First-principles data

compound & symmetry & system & method & remark & result & measured \\
\hline
ordered In0.5Al0.5N & #156 & - & LDA & - & computed smallest direct gap 1.099 eV & In0.5Al0.5N (alloy, wurtzite, P63mc): optical gap 2.56 eV (film, sputtered on sapphire, degenerate n-type 10^20-10^21 cm-3, Burstein-Moss shifted) \\
GaAlB2AsP3 & #6 & - & HSE06 & - & heat of formation -0.24 eV per atom & - \\
C40 CrSi2 & #180 & under an applied pressure of 5 GPa & r2SCAN & without LO-TO splitting & highest Γ-point phonon frequency 508 cm⁻¹ & CrSi2 (P6222): highest zone-centre phonon 456 cm⁻¹ (the highest Raman-active mode, at 295 K, by Raman spectroscopy, on a single crystal) \\
AlAs & - & biaxial ε∥ = -1.5%, (001) plane & PBEsol & - & cell volume per atom 22.6 Å3/atom & unstrained AlAs (F-43m): volume 22.67 Å³/atom (diffraction) \\
Ga4Se2Te3S & #1 & - & PBEsol & - & CBM effective mass 0.16 m₀ & - \\
Sc2ZrZn & P4/mmm & - & PBEsol & doubtful: the average over energy may be far from the value at the Fermi level itself, and can even change the other way & N(E) within ~0.2 eV of EF 1.019 states/eV per atom & - \\
HfSn2PtS8 & C2/m & -3% biaxial strain in the (100) plane & PET-OMAD-S (machine-learned potential) & - & cell volume per atom 21.1 Å3/atom & - \\
InGaSb2O8 & #2 & - & r2SCAN+D3(BJ) & - & CBM effective mass 0.25 m₀ & - \\
GaAl2PAs2 & #156 & under an applied pressure of 1 GPa & DD-r2SCANH & - & computed smallest direct gap 2.488 eV & - \\
BaBiO2Cl & #63 & - & PBEsol & - & heat of formation -2.08 eV per atom & - \\
Pb4Cd2S3Se3 & C2/m & +1.5% uniaxial strain along [010] & PET-OMat-S (machine-learned potential) & without LO-TO splitting & highest Γ-point phonon frequency 198 cm⁻¹ & - \\
Ba2In3Sn & #8 & - & PET-OMAD-S (machine-learned potential) & doubtful: it relaxed to a cell whose proportions differ from the given one's by over 8% & Hill shear modulus 20.40 GPa; Hill-averaged Young's modulus 51.00 GPa; Hill-averaged Poisson ratio 0.250; isotropic aggregate VP 3.073 km/s; transverse acoustic velocity vT in polycrystalline form 1.775 km/s; Debye temperature from elastic constants 185.7 K & - \\
Ga2InAsSb2 & #44 & +4.5% axial strain in the [001] direction & PBEsol & - & lowest zone-center optical phonon frequency (negative if imaginary) 42.99 cm⁻¹ & - \\
MgCrO2 & #123 & - & BLYP & not the ground state & N(E) within ~0.2 eV of EF 0.287 states/eV per atom; Fermi velocity averaged over the Fermi surface 4.266 10⁵ m/s; spin polarization ratio near the Fermi energy 56.85 %; maximum site-projected spin moment 3.499 μ_B & - \\
Pt4Ni & #87 & - & HSE06 & - & cell volume per atom 14.6 Å3/atom & - \\
Pd8Si3Ge & I4mm & - & PET-OMat-S (machine-learned potential) & - & Hill shear modulus 37.48 GPa; Hill-averaged Young's modulus 104.1 GPa; max. Γ phonon freq. (computed cell) 395.1 cm⁻¹; energy of mixing ΔE_mix (reference states: Pd2Si and Pd2Ge, both in space group P4/nmm) 2.774 meV/atom; Hill-averaged Poisson ratio 0.389; isotropic aggregate VP 4.735 km/s & - \\